Crystal & Symmetry & System & Theory & Remark & Cell volume per atom [Å³ per atom] & experiment \\
\hline
ZrHfN$_2$ & P4/mmm, #123 & under 3 GPa & DFT-PBE & - & 11.7 & - \\
InTe & Fm$\bar{3}$m, #225 & - & PET-OMat-S (machine-learned potential) & - & 31.1 & volume = 29.22 Å³/atom (diffraction) \\
MoW$_2$Ge$_3$Si$_3$ & I4mm, #107 & ε$_{biax}$ = -1% in the (001) plane & DFT-PBEsol & - & 13.9 & - \\
Sn2SSe & Pmm2 & -1.5% uniaxial strain along [010] & DFT-PBE & - & 27.0 & - \\
Ge$_3$Si$_3$N$_8$ & Pm, #6 & under 6 GPa & DFT-PBEsol & - & 11.1 & - \\
HgCdSTe & R3m, #160 & under 0.5 GPa & DFT-PBEsol & - & 29.2 & - \\
MoNbN$_2$ & P$\bar{3}$m1, #164 & - & DFT (LDA) & - & 10.0 & - \\
AlIn$_2$Cu$_3$O$_6$ & C2/m, #12 & ε$_{biax}$ = +1% in the (001) plane & SevenNet-0 (machine-learned potential) & - & 13.0 & - \\
GaBN$_2$ & Pmm2, #25 & under 4.5 GPa & rev-vdW-DF2 & - & 10.4 & - \\
Zr$_2$TaN$_3$ & I4/mmm, #139 & - & DFT-PBEsol & - & 11.3 & - \\
NbTaCN & Pmm2, #25 & - & DFT-PBEsol & - & 11.0 & - \\
GeSn5N8 & Pm & +3% biaxial strain in the (001) plane & MACE-MPA-0 (machine-learned potential) & - & 16.7 & - \\
Ni$_2$FeTeO$_6$ & R3, #146 & ε$_{biax}$ = -1% in the (0001) plane & PET-OMat-S (machine-learned potential) & not the ground state & 10.9 & - \\
21R-ZnS & - & relaxed from R3m polymorph 1 & DFT-r2SCAN & - & 19.6 & ZnS (P63mc): volume = 19.81 Å³/atom (diffraction) \\
Pb$_4$SnCGe$_4$ & R3m, #160 & - & PET-OMAD-S (machine-learned potential) & - & 28.3 & - \\
Cd$_2$Sc & Fd$\bar{3}$m, #227 & - & PET-MAD-S 1.6 (machine-learned potential) & - & 21.9 & - \\